DFT results

TiCoSi (Pnma), (100) surface, 6.1 Å film / DFT-r2SCAN / theoretical band gap Eg: 0.00 eV
In2GaP3 (Imm2), (100) surface, 8.0 Å film / PET-OMat-S (machine-learned potential) / surface energy σ: 0.60 J m-2
TlAuSe2 (#119) / DFT-PBEsol / D(E) averaged from about 0.2 eV below to about 0.2 eV above EF: 0.701 states/eV per atom / mean Fermi velocity ⟨vF⟩: 4.351 10⁵ m/s
Li4MgHg2Ge (R3m), (11-20) surface, 11.4 Å film / vdW-DF / work function: 3.22 eV
MgZnO2 (P3m1), (11-20) surface, 4.9 Å film / SevenNet-l3i5 (machine-learned potential) / surface energy σ: 1.13 J m-2
PbGeO2 (#7), two-dimensional crystal, 2-layer-thick film / DFT (LDA) / CBM depth below vacuum: 2.88 eV
Ga5P2As3 (R3m), (11-20) surface, 7.9 Å film / HSEsol / theoretical band gap Eg: 1.62 eV; vs experiment: bulk GaAs0.6P0.4 (alloy, F-43m): band gap = 1.91 eV (300 K)
Pd2EuSi2(100) slab (#139), 4.2 Å thin film / PW91 (remark: doubtful) / D(E) averaged from about 0.2 eV below to about 0.2 eV above EF: 0.748 states/eV per atom / spin polarisation in the vicinity of the Fermi level: -1.79 %
Cu8Sb3As (#99), As_Sb (q = 0) center (site 3 of 3), 24-atom cell, μi = μi(pure element) / DFT-PBEsol / defect formation energy: -0.01 eV
Nb4PBr (P4mm) / DFT-PBE / cell length a: 3.375 angstrom / unit-cell parameter c: 10.71 angstrom / ρ: 6.568 g/cm^3 / mean nearest-neighbor separation: 2.717 angstrom / min. internuclear distance: 2.545 angstrom
NbTaP2O10 (#99) / DFT-PBEsol (remark: doubtful: it includes the strain energy of another functional's geometry) / formation energy from the elements: -2.60 eV atom⁻¹
Ba2P(10-11) slab (#166), 7.8 Å thin film / SevenNet-0 (machine-learned potential) / surface energy σ: 0.33 J m-2
SnSi2Ge3 (P3m1), neutral Si-on-Ge antisite (next to 1 Si and 3 Sn), 24-atom cell / DFT-PBEsol / D(E) averaged from about 0.4 eV below to about 0.4 eV above EF: 0.083 states/eV per atom
ScCuAsCl (#160) / DFT (LDA) / magnetization M: 0.00 μB per atom
PdPtSe2S2 (#2) / rev-vdW-DF2 / cell length a: 5.592 angstrom / b-axis length: 5.709 angstrom / unit-cell parameter c: 7.892 angstrom
ZrW2TaS8 (#25) / PBE+D3(BJ) / D(E) averaged from about 0.4 eV below to about 0.4 eV above EF: 0.461 states/eV per atom
ZnMg2O3 (#164), Zn_Mg (q = 0) center, supercell of 24 atoms / HSE06@PBE / theoretical maximum bandgap in the neighbourhood of the Fermi energy: 4.582 eV / theoretical energy gap between occupied and unoccupied states: 4.582 eV
MnS (#166), Cu_Mn center, sublattice concentration 1/14 / DFT-PBEsol / theoretical maximum bandgap in the neighbourhood of the Fermi energy: 0.237 eV / theoretical energy gap between occupied and unoccupied states: 0.000 eV
InTiZrN (#187), Cd_In center (next to 6 In and 6 Ti), sublattice concentration 1/8 / DFT-r2SCAN / substitution energy: 0.31 eV
Al2GaAs2Sb (#156) / DFT-PBE / theoretical energy gap between occupied and unoccupied states: 0.000 eV
FeNbSb(110) slab (#216), 4.2 Å thin film / r2SCAN+rVV10 (remark: doubtful) / CBM depth below vacuum: 4.14 eV
NbTa2N3(010) slab (#44), 13.5 Å thin film / DFT-PBEsol / work function: 4.55 eV
Te(111) slab (#221), 7.3 Å thin film / DFT (LDA) (remark: doubtful) / D(E) averaged from about 0.2 eV below to about 0.2 eV above EF: 0.864 states/eV per atom
SnMg2SiN4 (#82), C_N center, sublattice concentration 1/20 / DFT-PBE / substitution energy: 3.56 eV
Mg2SSe(11-20) slab (#160), 8.3 Å thin film / MACE-MPA-0 (machine-learned potential) / surface energy σ: 0.48 J m-2
HgMgO2(11-20) slab (#156), 10.1 Å thin film / DFT-PBEsol / mean nearest-neighbor separation: 1.992 angstrom / extent of the slab's atomic coordinates along the surface normal: 8.845 angstrom / min. internuclear distance: 1.932 angstrom
W2ZrHfO10 (#1) / DFT-PBE (remark: doubtful: it includes the strain energy of another functional's geometry) / formation energy from the elements: -2.60 eV atom⁻¹
zincblende GaP (#216) / r2SCAN+rVV10 / V/N: 20.1 Å³ per atom; vs experiment: volume = 20.24 Å³/atom (diffraction)
Nb2Ta3(001) slab (#12), 10.3 Å thin film / DFT-PBE / D(E) averaged from about 0.2 eV below to about 0.2 eV above EF: 1.220 states/eV per atom
BiAuTe4 (#10) / DFT (LDA) / D(E) averaged from about 0.4 eV below to about 0.4 eV above EF: 0.403 states/eV per atom
PdCo(10-10) slab (#166), 6.1 Å thin film / DFT-PBEsol / magnetization M: 1.13 μB per atom
rocksalt CsBr(001) slab, 10.8 Å thin film / DFT-PBEsol / theoretical minimum direct energy gap: 4.291 eV; vs experiment: bulk CsBr (CsCl type, Pm-3m): band gap = 7.3 eV (mostly low-temperature values)